Computed values

compound & space group & system & theory & remark & result & experiment \\
\hline
MgNiO$_{2}$ & P4/mmm & - & LAK & - & largest on-site spin moment 1.724 Bohr magnetons & - \\
Ti$_{3}$Sn & Pm$\bar{3}$m & +1.6% (001) biaxial strain, out-of-plane dimension fixed & r²SCAN & doubtful: the average over energy may be far from the value at the Fermi level itself, and can even change the other way & N(E) within ~0.2 eV of E$_{F}$ 1.245 states/eV per atom & - \\
CoB & I4$_{1}$/amd & - & GGA-PBEsol & - & N(E) within ~0.2 eV of E$_{F}$ 0.713 states/eV per atom; Hill-averaged shear modulus G$_{H}$ 147.2 GPa; Young's modulus E in the Hill approximation 383.0 GPa; elastic tensor component C$_{11}$ 439.4 GPa; elastic tensor component C$_{12}$ 261.9 GPa; elastic tensor component C$_{13}$ 231.1 GPa & - \\
FeP & I4/mmm & - & r²SCAN & - & N(E) within ~0.4 eV of E$_{F}$ 0.778 states/eV per atom; Hill-averaged shear modulus G$_{H}$ 49.43 GPa; Young's modulus E in the Hill approximation 128.8 GPa; largest on-site spin moment 2.711 Bohr magnetons; Poisson's ratio (Hill) 0.303; polycrystalline P-wave velocity 5.761 km s⁻¹ & FeP (MnP-type orthorhombic, helimagnetic, Pnma): ordered moment = 0.37 μB (for Fe, neutron diffraction) \\